Simulation summary

We ran DFT-r2SCAN on tetragonal copper zinc tin sulphide (I-42m) and found that its computed widest gap near the Fermi level is 0.489 eV and its computed gap between filled and empty levels is 0.182 eV.
We ran PBEsol0 on trigonal magnesium cadmium zinc sulfide (MgCd3Zn2S6) (P3m1) and found that its computed widest gap near the Fermi level is 3.103 eV and its computed gap between filled and empty levels is 3.103 eV.
When trigonal Ge3BrI5 (P3m1) is calculated with DFT-r2SCAN, the computed widest gap near the Fermi level is 1.902 eV and the computed gap between filled and empty levels is 1.902 eV.
We ran HSE06@PBE on a neutral V_S center (next to 3 Mo) in trigonal WMoS2Se2 (P3m1) (24-atom simulation cell) and found that its computed widest gap near the Fermi level is 0.618 eV and its computed gap between filled and empty levels is 0.618 eV. Experimentally, WMoS2Se2 (alloy, P63/mmc) has an optical gap of 1.74 eV (nanostructure, UV-Vis absorbance).
We ran r2SCAN+D3(BJ)-ATM on a Ge_Al center (site 1 of 2) in monoclinic aluminum tantalum niobium oxide (Al2TaNbO8) (Cm) (substitution level 1/6) and found that its computed widest gap near the Fermi level is 3.998 eV and its computed gap between filled and empty levels is 0.191 eV.
When a neutral V_O center (site 3 of 3) in orthorhombic GeSi3O8 (Cmmm) (48-atom simulation cell) is calculated with DFT (LDA), the computed widest gap near the Fermi level is 2.559 eV and the computed gap between filled and empty levels is 2.559 eV.
We ran HSEsol on a Ge_Al center in rhombohedral indium aluminum sulfide (InAlS3) (R32) (substitution level 1/6) and found that its computed widest gap near the Fermi level is 0.973 eV and its computed gap between filled and empty levels is 0.000 eV.
When diamond cubic Si (Fd-3m) is calculated with DFT (LDA), the computed widest gap near the Fermi level is 0.472 eV and the computed gap between filled and empty levels is 0.472 eV. As measured, it has a band gap of 1.1 eV (diamond cubic).
When a Ba_K center in tetragonal KNbO2S (P4mm) (substitution level 1/6) is calculated with revTPSS, the computed widest gap near the Fermi level is 1.847 eV and the computed gap between filled and empty levels is 0.000 eV.
We ran DFT-PBE on a neutral V_Sc center in rhombohedral scandium indium nitride (ScInN2) (R-3m) (28-atom simulation cell) and found that its computed widest gap near the Fermi level is 2.326 eV and its computed gap between filled and empty levels is 0.000 eV.
We ran HSE06@PBE on a neutral Al_B center (4-fold site) in trigonal GaAlB2N4 (P3m1) (32-atom simulation cell) and found that its computed widest gap near the Fermi level is 4.796 eV and its computed gap between filled and empty levels is 4.796 eV.
When monoclinic K6Si2O7 (P21/c) is calculated with DFT-HSE06, the computed widest gap near the Fermi level is 5.042 eV and the computed gap between filled and empty levels is 5.042 eV.
When a Mg_In center (4-fold site) in monoclinic indium sulphide (Cc) (25% Mg-doped) is calculated with HSE06@PBE (remark: doubtful), the computed widest gap near the Fermi level is 1.288 eV. Experiment gives undoped In2S3 (I41/amd) a band gap of 2.1 eV.
We ran DFT-PBE on a neutral V_Sb center in pyrargyrite silver orthothioantimonite (28-atom simulation cell) and found that its computed widest gap near the Fermi level is 1.177 eV and its computed gap between filled and empty levels is 0.000 eV. Measurements on undoped Ag3SbS3 (pyrargite, R3c) find an optical gap of 1.93 eV (single crystal, 300 K, absorption edge).
When rutile tin(IV) oxide (P42/mnm) is calculated with DFT-PBEsol, the computed widest gap near the Fermi level is 0.917 eV and the computed gap between filled and empty levels is 0.917 eV. In experiments on it, the band gap is 3.5 eV (approximate).
We ran DFT-PBE on a neutral Zr_Hf center (site 2 of 2) in tetragonal hafnium zirconium oxide (Hf3ZrO8) (P-42m) (24-atom simulation cell) and found that its computed widest gap near the Fermi level is 4.351 eV and its computed gap between filled and empty levels is 4.351 eV.
When monoclinic Hf3ZrS6Se2 (Cm) is calculated with PBE+D3(BJ), the computed widest gap near the Fermi level is 0.397 eV and the computed gap between filled and empty levels is 0.397 eV.
When a Sb_Ge center in rhombohedral SiGe (R-3m) (substitution level 1/14) is calculated with optB88-vdW, the computed widest gap near the Fermi level is 0.438 eV and the computed gap between filled and empty levels is 0.000 eV. When Si0.5Ge0.5 (alloy, amorphous) is measured, the optical gap is 1.45 eV (film, hydrogenated a-Si,Ge:H, about 50 at.% Ge, glow discharge, Tauc plot).
We ran PBE+D3(BJ) on a neutral V_Hg center in rhombohedral CdHgSTe (R3m) (28-atom simulation cell) and found that its computed widest gap near the Fermi level is 0.343 eV and its computed gap between filled and empty levels is 0.000 eV.
We ran B3LYP on a neutral V_Sb center in rhombohedral Li6SbBi (R-3m) (-0.5% equibiaxial strain in (0001) ∥ cubic {111}, supercell size: 32 atoms) (remark: doubtful) and found that its computed widest gap near the Fermi level is 0.374 eV.
When cubic tungstic oxide is calculated with DFT-HSE06, the computed widest gap near the Fermi level is 1.443 eV and the computed gap between filled and empty levels is 1.443 eV. Measurements on WO3 (P21/c) find a band gap of 2.75 eV (crystalline).
When an In_Ti center in tetragonal titanium(IV) oxide (I4/mmm) (12.5% In-doped) is calculated with DFT (LDA) (remark: doubtful: the moment doesn't fit the electron count, so bands are partly filled on this k-mesh), the computed widest gap near the Fermi level is 1.945 eV and the computed gap between filled and empty levels is 0.000 eV. As measured, undoped TiO2 (I41/amd) has an optical gap of 3.2 eV (the edge, not the first allowed direct transition, at room temperature, by optical absorption).
When a neutral Te_Hg center in rhombohedral cadmium mercury telluride (CdHgTe2) (R3m) (28-atom simulation cell) is calculated with mBJ, the computed widest gap near the Fermi level is 0.964 eV and the computed gap between filled and empty levels is 0.964 eV.
We ran HSE06+D3(BJ) on rhombohedral Sn4S5Se3 (R3m) and found that its computed widest gap near the Fermi level is 1.402 eV and its computed gap between filled and empty levels is 1.402 eV. Measurements on SnS1.25Se0.75 (alloy, P-3m1) find an optical gap of 1.71 eV (300 K, piezoreflectance).
We ran HSE06+D3(BJ) on inverse spinel MgGa2O4 (Imma) and found that its computed widest gap near the Fermi level is 4.550 eV and its computed gap between filled and empty levels is 4.550 eV.
When a neutral Ga_Al center in tetragonal yttrium gallium aluminum nitride (YGaAl2N4) (P-42m) (32-atom simulation cell) is calculated with DFT-PBEsol, the computed widest gap near the Fermi level is 1.715 eV and the computed gap between filled and empty levels is 1.715 eV.
We ran DFT-HSE06 on monoclinic BiSbS3 (Cm) and found that its computed widest gap near the Fermi level is 1.213 eV and its computed gap between filled and empty levels is 1.213 eV.
When a neutral V_S center (next to 1 Mo and 2 W) in orthorhombic WMo3S6Se2 (Pmm2) (24-atom simulation cell) is calculated with GFN1-xTB (tight binding) (remark: doubtful: it relaxed to a cell whose proportions differ from the given one's by over 8%), the computed widest gap near the Fermi level is 0.422 eV and the computed gap between filled and empty levels is 0.422 eV.
We ran HSE06@PBE on rhombohedral lithium hafnium molybdenum oxide (Li2HfMoO6) (R3) and found that its computed widest gap near the Fermi level is 4.372 eV and its computed gap between filled and empty levels is 4.372 eV.
We ran rVV10 on a Pb_Sb center in hexagonal GST225 (12.5% Pb-doped) and found that its computed widest gap near the Fermi level is 0.362 eV and its computed gap between filled and empty levels is 0.000 eV. Experiment gives undoped Ge2Sb2Te5 (hexagonal, P-3m1) an optical gap of 0.5 eV.
We ran DFT-r2SCAN on monoclinic lanthanum yttrium oxide (La5YO9) (Cm) and found that its computed widest gap near the Fermi level is 4.278 eV and its computed gap between filled and empty levels is 4.278 eV.
When a N_O center in trigonal thorium hafnium oxide (ThHf2O6) (P-31m) (2.78% N-doped) is calculated with DFT-PBEsol, the computed widest gap near the Fermi level is 3.230 eV and the computed gap between filled and empty levels is 0.829 eV.